Volume, by material and method

C4H22Cl3O10Pr (P-1). Calculations give 9.33 Å³/atom with r2SCAN+rVV10. Experiment gives 9.70 Å³/atom (293 K, diffraction).

Tl4CdI6 (P4/mnc). Calculations give 33.25 Å³/atom with LDA, 35.37 Å³/atom with GGA-PBEsol and 39.89 Å³/atom with PBE0. In the lab it is 37.20 Å³/atom (293 K, diffraction), 37.12 Å³/atom (diffraction) and 37.16 Å³/atom (293 K, diffraction).

C2H7NaO4S2 (Pna21). Calculations give 10.79 Å³/atom with r2SCAN+rVV10. In the lab it is 11.29 Å³/atom (223 K, diffraction).

C8H12N4 (P-1). Calculations give 9.197 Å³/atom with rVV10, 9.184 Å³/atom with r2SCAN+rVV10 and 9.543 Å³/atom with HSE06+D3(BJ). In the lab it is 9.86 Å³/atom (183 K, diffraction).

C26H8F2N4S4 (P-1). Calculations give 11.65 Å³/atom with r2SCAN+rVV10. Measurements give 12.41 Å³/atom (298 K, diffraction).

KFe3(HAsO4)2(AsO4)2 (C2/c). Calculations give 13.11 Å³/atom with r2SCAN+U. Measurements give 12.94 Å³/atom (diffraction).

Gd2Te4O11 (C2/c). Calculations give 14.89 Å³/atom with r²SCAN. In the lab it is 14.67 Å³/atom (diffraction).

C10H8I3InO2 (P-1). Calculations give 15.64 Å³/atom with r2SCAN+rVV10. Experiment gives 15.97 Å³/atom (123 K, diffraction).

C13H4O2S5 (P-1). Calculations give 12.99 Å³/atom with r2SCAN+rVV10. Measurements give 13.78 Å³/atom (296 K, diffraction).

rock-salt SnSb (Fm-3m). Calculations give 28.89 Å³/atom with r²SCAN, 27.58 Å³/atom with LDA and 29.63 Å³/atom with GGA-PBE. Experiment gives 28.79 Å³/atom (diffraction).

Li2B4O7 (I41cd). Calculations give 8.98 Å³/atom with r²SCAN, 9.1 Å³/atom with GGA-PBEsol and 9.58 Å³/atom with GGA-PBE. In the lab it is 8.89 Å³/atom (diffraction) and 8.85 Å³/atom (diffraction).

C3H10Br3NSn (P21). Calculations give 13.47 Å³/atom with r2SCAN+rVV10. Measurements give 14.41 Å³/atom (diffraction).

K4CdV5O15Cl (P4). Calculations give 16.96 Å³/atom with r²SCAN. In the lab it is 16.97 Å³/atom (diffraction).

KMoP2O7 (P21/c). Calculations give 14.14 Å³/atom with r2SCAN+U. Experiment gives 13.87 Å³/atom (diffraction) and 13.86 Å³/atom (diffraction).

C6H16Cl2N2Pd (Cc). Calculations give 9.21 Å³/atom with r2SCAN+rVV10. Experiment gives 9.48 Å³/atom (100 K, diffraction).

TiAg (P4/mmm). Calculations give 16.78 Å³/atom with r²SCAN, 16.95 Å³/atom with HSE and 16.26 Å³/atom with GGA-PBEsol. In the lab it is 17.17 Å³/atom (diffraction).